Cd2Hg3Te5 (space group R3m, No. 160), (0001) plane strained biaxially by -1%; GGA-PBEsol (remark: without LO-TO splitting); top optical phonon: 154 cm⁻¹
PtS2Se2Sn (space group P3m1, No. 156); r2SCAN+rVV10 (remark: without LO-TO splitting); top optical phonon: 341 cm⁻¹
Mg4Se5Zn (space group I4/m, No. 87); GGA-PBEsol (remark: without LO-TO splitting); top optical phonon: 237 cm⁻¹
B2Mo2Pt (space group Immm, No. 71); MACE-MPA-0 (machine-learned potential) (remark: without LO-TO splitting); top optical phonon: 712 cm⁻¹
Ba2Cr2OSe2F2 (space group I4/mmm); HSE06 (remark: not the ground state; without LO-TO splitting); top optical phonon: 340 cm⁻¹
scheelite-type O4ScV (space group I41/a, No. 88), (001) plane strained biaxially by -1.5%; r²SCAN (remark: without LO-TO splitting); top optical phonon: 856 cm⁻¹ [measured: unstrained O4ScV (I41/a): highest zone-centre phonon = 826.1 cm⁻¹ (powder, Raman)]
Be2Hg2S5Zn (space group I-4m2, No. 119), uniaxial strain ε = -3.6% along [110]; r²SCAN (remark: without LO-TO splitting); top optical phonon: 580 cm⁻¹
In2N4SnZn (space group I-4, No. 82), +6.75% [100]/[001] shear strain; PET-OMat-S+D3(BJ) (machine-learned potential) (remark: without LO-TO splitting); top optical phonon: 603 cm⁻¹
CuFe (space group Cmmm); MACE-MPA-0 (machine-learned potential) (remark: without LO-TO splitting); top optical phonon: 224 cm⁻¹
Ga3NP2 (space group P63mc, No. 186); r²SCAN (remark: without LO-TO splitting); top optical phonon: 609 cm⁻¹
MgSn2Te3 (space group P-3m1, No. 164); MACE-MPA-0 (machine-learned potential) (remark: without LO-TO splitting); top optical phonon: 194 cm⁻¹
BrCd3I2P (space group Pm, No. 6); GGA-PBEsol (remark: without LO-TO splitting); top optical phonon: 347 cm⁻¹
AgV3 (space group Cmmm, No. 65); HSE06 (remark: without LO-TO splitting); top optical phonon: 254 cm⁻¹
O2S (space group P212121, No. 19); PET-OMat-S+D3(BJ) (machine-learned potential) (remark: without LO-TO splitting); top optical phonon: 1250 cm⁻¹ [measured: O2S (Aea2): highest zone-centre phonon = 1322 cm⁻¹ (infrared absorption)]
chalcopyrite As2BeSn (space group I-42d, No. 122); r²SCAN (remark: without LO-TO splitting); top optical phonon: 517 cm⁻¹
Al2NP (space group P-4m2, No. 115); GGA-PBEsol (remark: without LO-TO splitting); top optical phonon: 530 cm⁻¹
CoGa2Rh3 (space group P2/m, No. 10); SevenNet-l3i5 (machine-learned potential) (remark: without LO-TO splitting); top optical phonon: 221 cm⁻¹
BiPb4 (space group P-3m1, No. 164); r²SCAN (remark: without LO-TO splitting); top optical phonon: 57 cm⁻¹
CsHO (space group Cmc21, No. 36), (001) plane strained biaxially by -1.5%; GGA-PBEsol (remark: without LO-TO splitting); top optical phonon: 3311 cm⁻¹
4H-CSi (space group P63mc, No. 186), +1.5% [0001]/[1-100] shear strain; GGA-PBEsol (remark: without LO-TO splitting); top optical phonon: 908 cm⁻¹ [measured: unstrained CSi (3-layer polytype, F-43m): highest zone-centre phonon = 795 cm⁻¹ (Raman)]
Ti3Zn2Ga (space group P4/mmm); HSE06 (remark: without LO-TO splitting); top optical phonon: 251 cm⁻¹
rutile GeO2 (space group P42/mnm, No. 136), +1.8% [001]/[100] shear strain; r²SCAN (remark: doubtful: the cell may not be fully relaxed; without LO-TO splitting); top optical phonon: 855 cm⁻¹ [measured: unstrained GeO2 (rutile-type, P42/mnm): highest zone-centre phonon = 873 cm⁻¹ (300 K, micro-Raman spectroscopy)]
Mg3STe3Zn (space group R3m, No. 160); r2SCAN+D3(BJ)-ATM (remark: without LO-TO splitting); top optical phonon: 305 cm⁻¹
MoAlO4 (space group Cmmm), on the lattice of MoInO4; GGA-PBEsol (remark: without LO-TO splitting); top optical phonon: 631 cm⁻¹